- wurtzite zinc telluride: r²SCAN+rVV10 average volume per atom 28 A^3/atom [observed: volume 27.59 Å³/atom (diffraction)]